{"compound": "MnCu2Ga", "space_group": "Fm-3m", "system": "Co substituting for Mn, 1 in 8", "method": "PBEsol", "lattice constant a [Å]": 5.831, "mean distance from the doped site to its 8 nearest neighbours [Å]": 2.505, "change in volume per atom [%]": -0.615}
{"compound": "Ra2YOsO6", "space_group": "Fm-3m", "system": "point defect Cs_Ra, 1 out of 8", "method": "r²SCAN", "remark": "not the ground state", "lattice constant a [Å]": 8.457, "mean distance from the doped site to its 12 nearest neighbours [Å]": 3.064, "change in volume per atom [%]": -0.138}
{"compound": "monoclinic Cu2SiS3", "method": "r²SCAN", "lattice constant a [Å]": 6.308, "lattice constant b [Å]": 11.10, "lattice constant c [Å]": 6.289, "expt.": "a = 6.332, c = 6.273 Å (single crystal, single-crystal X-ray diffraction, on the paper's own axes)"}
{"compound": "Ba6RhPd", "space_group": "C2/m", "method": "r²SCAN", "lattice constant a [Å]": 7.800, "lattice constant b [Å]": 13.77, "lattice constant c [Å]": 7.792}
{"compound": "Mg2Zn6S5Se3", "space_group": "P3m1", "system": "Li substituting for Zn (site 3 of 6), 1 in 18", "method": "r²SCAN", "lattice constant a [Å]": 3.922, "lattice constant c [Å]": 25.86, "mean distance from the doped site to its 4 nearest neighbours [Å]": 2.456, "change in volume per atom [%]": 0.105}
{"compound": "Y3Sc4InN8", "space_group": "Cm", "method": "r²SCAN", "lattice constant a [Å]": 21.63, "lattice constant b [Å]": 3.310, "lattice constant c [Å]": 5.736}
{"compound": "Y2NbIr4Si3", "space_group": "P-4m2", "system": "point defect As_Si (5-fold site), 1 out of 12", "method": "r²SCAN", "lattice constant a [Å]": 4.085, "lattice constant c [Å]": 10.42, "mean distance from the doped site to its 5 nearest neighbours [Å]": 2.480, "change in volume per atom [%]": 0.405}
{"compound": "Sr2La4Sn3O2", "space_group": "I4/mmm", "method": "r²SCAN", "lattice constant a [Å]": 5.006, "lattice constant c [Å]": 26.43, "density [g/cm³]": 5.611, "mean distance to the nearest neighbour [Å]": 2.781, "shortest distance between two atoms [Å]": 2.523}
{"compound": "La2Au4AgGa3", "space_group": "C222", "method": "PBEsol", "lattice constant a [Å]": 6.252, "lattice constant b [Å]": 19.08, "lattice constant c [Å]": 10.42}
{"compound": "TiPdSi", "space_group": "Pnma", "system": "point defect In_Si, 1 out of 8", "method": "r²SCAN", "lattice constant a [Å]": 6.372, "lattice constant b [Å]": 3.811, "lattice constant c [Å]": 7.476, "mean distance from the doped site to its 9 nearest neighbours [Å]": 2.723, "change in volume per atom [%]": 2.929}
{"compound": "HfTiPtS6", "space_group": "P3m1", "method": "HSE06+D3", "lattice constant a [Å]": 3.515, "lattice constant c [Å]": 17.18}
{"compound": "YMnC2", "space_group": "P6_3/mmc", "method": "PBEsol", "lattice constant a [Å]": 3.357, "lattice constant c [Å]": 9.394, "density [g/cm³]": 6.080, "mean distance to the nearest neighbour [Å]": 1.876, "shortest distance between two atoms [Å]": 1.453}
{"compound": "Co5Ga6", "space_group": "Immm", "method": "r²SCAN", "lattice constant a [Å]": 4.016, "lattice constant b [Å]": 5.576, "lattice constant c [Å]": 12.04, "density [g/cm³]": 8.786, "mean distance to the nearest neighbour [Å]": 2.431, "mean distance from Ga to its 12 nearest neighbours [Å]": 2.615}
{"compound": "BaNaSeF", "space_group": "P4/nmm", "method": "HSE06", "lattice constant a [Å]": 4.426, "lattice constant c [Å]": 9.940, "density [g/cm³]": 4.406, "mean distance to the nearest neighbour [Å]": 2.768, "mean distance from Se to its 4 nearest neighbours [Å]": 2.879}
{"compound": "ordered Hf0.8Zr0.2S0.4Se1.6", "space_group": "P3m1", "method": "r2SCAN+D3(BJ)", "lattice constant a [Å]": 3.732, "lattice constant c [Å]": 30.68}
{"compound": "Sc2TiNbGe2", "space_group": "P-4m2", "system": "point defect Y_Sc, 1 out of 8", "method": "r²SCAN", "lattice constant a [Å]": 3.926, "lattice constant c [Å]": 7.406, "mean distance from the doped site to its 5 nearest neighbours [Å]": 2.895, "change in volume per atom [%]": 1.629}